{"formula": "Cu5Zn2Ge(1 1 6) surface", "sg": "I4/mmm, tetragonal", "xc": "r²SCAN", "vacuum work function [eV]": 4.59}
{"formula": "Cu8As", "sg": "I4/mmm", "xc": "the RPA on formation and cohesion (on r2SCAN's orbitals)", "RPA cohesive energy [eV atom⁻¹]": 3.21}
{"formula": "Ni19Ge12", "sg": "C2, monoclinic", "xc": "r2SCAN, from the optical spectrum", "free-carrier plasma energy [eV]": 2.97}
{"formula": "ScNbGe", "sg": "I4/mmm", "xc": "r²SCAN", "shear modulus G [GPa]": 39, "Young's modulus [GPa]": 105}
{"formula": "CuGa2O4", "sg": "I41/amd, tetragonal", "xc": "r2SCAN+U", "remark": "without LO-TO splitting", "top zone-centre optical mode [cm^-1]": 700}
{"formula": "Ni15O16", "sg": "R-3m, rhombohedral", "xc": "r²SCAN", "remark": "the magnetic order is undecided", "magnetic moment [μB per atom]": 0.00}
{"formula": "GaAlSb2", "sg": "R3m, rhombohedral", "xc": "AMSET without the carriers' screening of phonons (r2SCAN's bands fitted to HSE06's, with spin-orbit coupling)", "fraction of hole scattering due to polar phonons in the pure crystal at 600 K [%]": 80, "best-to-worst-axis S²σ ratio at 600 K from AMSET, at the hole concentration that maximises the best-axis S²σ": 1.0, "AMSET best-axis power factor S²σ at optimal hole doping at 600 K [μW/(cm K²)]": 42.7, "σ (p = 10¹⁹ cm⁻³, 600 K, AMSET) [S/cm]": 259, "μp from AMSET at 600 K and 10¹⁹ holes/cm³ [cm²/Vs]": 161}
{"formula": "Ca4Se3", "sg": "R-3m, rhombohedral", "xc": "r²SCAN", "formation energy from the elements [eV atom⁻¹]": -1.95}
{"formula": "MoRu7", "sg": "P-6m2", "case": "(10-12) surface", "xc": "r²SCAN", "γ_surf [J/m2]": 3.17}
{"formula": "LaYAl4", "sg": "F-43m", "xc": "GGA-PBEsol", "e-ph-limited resistivity at 300 K, minimised over current direction [μΩ cm]": 65.27, "electrical resistivity anisotropy ratio (max/min)": 1.00, "phonon-limited electrical resistivity at 77 K from the Ziman formula [μΩ cm]": 9.62, "phonon-limited TCR at 300 K [% per K]": 0.369, "Drude transport lifetime τtr at T = 300 K [fs]": 6.0, "plasma frequency (PBEsol) [eV]": 3.55}
{"formula": "ZnAlSbTe", "sg": "R3m, rhombohedral", "xc": "HSE", "average volume per atom [Å³/atom]": 29.2}
{"formula": "ZnBe2Se3", "sg": "Cc, monoclinic", "xc": "Boltzmann equation in r2SCAN", "highest-to-lowest directional ratio of lattice thermal conductivity κl at 300 K obtained by solving the BTE with r2SCAN force constants": 1.16, "worst-direction phonon thermal conductivity kph at 300 K (Boltzmann transport, r2SCAN) [W/(m K)]": 17.50, "r2SCAN average phonon linewidth-to-frequency ratio at 300 K [%]": 0.6, "direction-averaged lattice contribution to the thermal conductivity at 300 K from Boltzmann transport theory at the r2SCAN level [W/(m K)]": 19.24}
{"formula": "BiIn3Te2", "sg": "P3m1, trigonal", "xc": "r2SCAN+rVV10", "formation energy from the elements [eV atom⁻¹]": -0.26}
{"formula": "K2ZnSnTe4", "sg": "I-42m", "xc": "r2SCAN's bands fitted to HSE06's (with spin-orbit coupling)", "band-gap energy of the bands employed, from HSE06 with spin-orbit coupling (SOC) [eV]": 1.12}
{"formula": "Ca2Ir3Al9", "sg": "Cmcm, orthorhombic", "xc": "r²SCAN", "crystallographic density Dx [g/cm^3]": 6.33, "energy above the convex hull of competing phases [meV atom⁻¹]": -68, "cohesive energy (E_coh) [eV atom⁻¹]": 4.94, "DOS at EF [per eV per atom]": 0.33}
{"formula": "MnP-type PdGe", "sg": "Pnma", "xc": "r²SCAN", "300 K resistivity of 8-nm-wide square nanowires from r2SCAN, corrected for spin-orbit interaction where applicable [μΩ cm]": 24.3, "electron Drude lifetime τD at T = 300 K from r2SCAN, with spin–orbit correction if any [fs]": 12.2, "electrical resistivity due to phonon scattering at 77 K in the Ziman approximation, using r2SCAN with any correction for spin-orbit interaction [μΩ cm]": 2.78, "ħω_p (r2SCAN, incl. any SOC correction) [eV]": 5.16, "r2SCAN phonon-limited temperature coefficient of resistivity α at 300 K with any correction for spin-orbit coupling [% per K]": 0.351, "electrical resistivity anisotropy ratio (max/min)": 1.27}
{"formula": "AgAlGeTe4", "sg": "I-4, tetragonal", "xc": "at 0 K, r2SCAN+rVV10", "maximum clamped Pockels coefficient r^S [pm/V]": 10.67, "largest product of refractive index cubed and clamped Pockels coefficient [pm/V]": 347.6, "clamped (n³r/ε)_max with ε along the field [pm/V]": 28.76}
{"formula": "InTe", "sg": "P63/mmc", "xc": "r2SCAN+rVV10", "BTE-calculated LTC along the a axis at 300 K using r2SCAN [W/(m K)]": 7.75, "phonon thermal conductivity along b at 300 K from r²SCAN Boltzmann transport calculations [W/(m K)]": 7.75, "phonon thermal conductivity along the c axis at 300 K from r2SCAN Boltzmann transport calculations [W/(m K)]": 1.32, "phonon mean free path at 50% cumulative lattice thermal conductivity at 300 K (BTE, r2SCAN) [nm]": 105.8, "average lattice thermal conductivity κL at 300 K without isotope scattering (Boltzmann transport equation, r2SCAN) [W/(m K)]": 5.69, "four-phonon scattering fraction for heat-carrying modes at 300 K from the Boltzmann transport equation with r2SCAN [%]": 18.0, "experiment": "InTe (I4/mcm): thermal conductivity = 1 W/(m K) (300 K), thermal conductivity = 1.2 W/(m K) (single crystal, along c, 300 K, less the electrons' part, PPMS thermal transport option)"}
{"formula": "Zr2Se3S3", "sg": "Pm", "xc": "r2SCAN+rVV10", "crystallographic density Dx [g/cm^3]": 4.67, "energy above the convex hull of competing phases [meV atom⁻¹]": 50, "cohesive energy (E_coh) [eV atom⁻¹]": 4.97}
{"formula": "Sc2Ga2S", "sg": "R-3m, rhombohedral", "xc": "r2SCAN, for the best-conducting or the mean polarisation", "remark": "above a zero of ε1 at 6.41 eV that is too damped to count", "ħω_p of the lowest plasmon (most conductive polarisation or polarisation average) [eV]": 12.71}
{"formula": "beta-NaGaO2", "xc": "Boltzmann equation in r2SCAN", "proportion of κL due to wave-like phonon tunnelling at 300 K (Boltzmann equation, r2SCAN) [%]": 4.40, "highest-to-lowest directional ratio of lattice thermal conductivity κl at 300 K obtained by solving the BTE with r2SCAN force constants": 1.32, "worst-direction phonon thermal conductivity kph at 300 K (Boltzmann transport, r2SCAN) [W/(m K)]": 7.99, "average phonon linewidth-to-frequency ratio at 300 K from the Boltzmann transport equation with r2SCAN [%]": 1.77, "avg. lattice thermal conductivity (LTC) at 300 K with the r2SCAN meta-GGA [W/(m K)]": 9.44}
{"formula": "CeZr2GeO8", "sg": "I-42m, tetragonal", "xc": "HSE", "theoretical direct band gap [eV]": 3.57, "theoretical band-gap energy (incl. SOC) [eV]": 3.40}
{"formula": "Bi2O2(SO4)", "sg": "C2/c, monoclinic", "xc": "r²SCAN", "largest principal value of the r2SCAN BTE lattice thermal conductivity tensor at 300 K [W/(m K)]": 1.73}
{"formula": "LiDyW2O8", "sg": "P2/c, monoclinic", "xc": "HSE", "remark": "4f levels left out", "theoretical direct band gap [eV]": 5.32, "theoretical band-gap energy (incl. SOC) [eV]": 5.16}